First-principles data

sodium mercury tin sulfide (Na<sub>2</sub>HgSnS<sub>4</sub>) in I-4 was studied in r2SCAN+rVV10, where its average volume per atom equals 26.1 A^3/atom.
GeSb<sub>4</sub>Te<sub>6</sub>S in P-3m1 was studied in HSE06+D3, where its average volume per atom equals 28.3 A^3/atom.
barium chromium rhenium oxide (BaCrReO<sub>6</sub>) in P312 was studied in r²SCAN, where its average volume per atom equals 14.6 A^3/atom.
DyCu4Al in P3m1 was studied in r²SCAN, where its average volume per atom equals 15.1 A^3/atom.
Within r2SCAN+rVV10, barium silver selenide (Ba<sub>2</sub>Ag<sub>2</sub>Se<sub>3</sub>) in R-3m is found to have an average volume per atom of 29.0 A^3/atom.
Within HSE06+D3, BiGeTe<sub>3</sub> in R-3 is found to have an average volume per atom of 31.3 A^3/atom.
spinel Rh<sub>2</sub>MgO<sub>4</sub> was studied in r2SCAN+rVV10, where its average volume per atom equals 11.1 A^3/atom. In experiments on it, the volume is 11.08 Å³/atom (diffraction).
Within r2SCAN+U, Co<sub>4</sub>Gd<sub>2</sub>Sr<sub>2</sub>Ba<sub>4</sub>O<sub>15</sub> in Cc is found to have an average volume per atom of 14.8 A^3/atom.
Hf7ZrO16 in P-1 was studied in r²SCAN, where its average volume per atom equals 11.6 A^3/atom.
thallium zirconium sulfide (Tl<sub>2</sub>ZrS<sub>3</sub>) in P2<sub>1</sub>/m was studied in r2SCAN+rVV10, where its average volume per atom equals 25.3 A^3/atom. When it is measured, the volume is 25.30 Å³/atom (293 K, diffraction).
Within r²SCAN, europium indium nitride (EuInN) in P4/nmm is found to have an average volume per atom of 19.2 A^3/atom.
the Ba-Pd-Bi compound BaPdBi in Pnma was studied in r²SCAN, where its average volume per atom equals 28.9 A^3/atom.
Within r²SCAN, calcium molybdenum oxide (Ca<sub>3</sub>Mo<sub>2</sub>O<sub>7</sub>) in Cmc2<sub>1</sub> is found to have an average volume per atom of 12.6 A^3/atom.
Within r2SCAN+rVV10, PdRh2Te6 in C2/m is found to have an average volume per atom of 24.2 A^3/atom.
Within r2SCAN+rVV10, β-aluminium telluride is found to have an average volume per atom of 33.2 A^3/atom.
Within r2SCAN+U+rVV10, NiV2O6 in P-1 is found to have an average volume per atom of 10.7 A^3/atom. In the lab, it shows a volume of 10.88 Å³/atom (diffraction).
Within r²SCAN, the Hf-Au compound HfAu<sub>9</sub> in C2/m is found to have an average volume per atom of 17.8 A^3/atom.
rubidium niobium chloride (Rb<sub>2</sub>Nb<sub>3</sub>Cl<sub>9</sub>) in C2/m was studied in r²SCAN, where its average volume per atom equals 27.8 A^3/atom.
Within r²SCAN, LaKSiSe<sub>4</sub> in P2<sub>1</sub> is found to have an average volume per atom of 29.8 A^3/atom.
LaOSe in Cmce was studied in HSE, where its average volume per atom equals 20.9 A^3/atom.
thulium tin selenide (Tm<sub>4</sub>SnSe<sub>3</sub>) in I4/mmm was studied in r²SCAN, where its average volume per atom equals 24.3 A^3/atom.
cesium bismuth chloride (CsBiCl<sub>4</sub>) in C2/c was studied in r2SCAN+rVV10, where its average volume per atom equals 35.0 A^3/atom.
Within r²SCAN, olivine-type CaYGaO4 in Pnma is found to have an average volume per atom of 14.1 A^3/atom.
Bi<sub>2</sub>GeTe<sub>4</sub> in R-3m was studied in r²SCAN, where its average volume per atom equals 33.6 A^3/atom. Experiment gives Bi2GeTe4 (R-3m) a volume of 29.61 Å³/atom (diffraction).
Within r²SCAN, SrMgO2 in Pnma is found to have an average volume per atom of 13.2 A^3/atom.
HgAg<sub>2</sub>GeTe<sub>2</sub>S<sub>2</sub> in C2 was studied in r2SCAN+rVV10, where its average volume per atom equals 26.4 A^3/atom.
Sr(PF<sub>6</sub>)<sub>2</sub> (strontium hexafluorophosphate) in P-4m2 was studied in r2SCAN+rVV10, where its average volume per atom equals 13.6 A^3/atom.
calcium zinc nickel oxide (CaZn<sub>7</sub>Ni<sub>8</sub>O<sub>16</sub>) in R-3m was studied in r2SCAN+U, where its average volume per atom equals 9.7 A^3/atom.
V2AlN in P63/mmc (no spin) was studied in r2SCAN+rVV10, where its average volume per atom equals 11.4 A^3/atom.
Within GGA-PBEsol, bismuth scandium oxide (BiSc<sub>2</sub>O<sub>2</sub>) in I4/mmm is found to have an average volume per atom of 16.7 A^3/atom.
Within HSE, neodymium samarium sulfide (NdSmS<sub>3</sub>) in Pnma is found to have an average volume per atom of 23.2 A^3/atom.
Within r²SCAN, the Mn-Co-Al compound MnCo<sub>5</sub>Al<sub>4</sub> in P4/mmm is found to have an average volume per atom of 11.4 A^3/atom.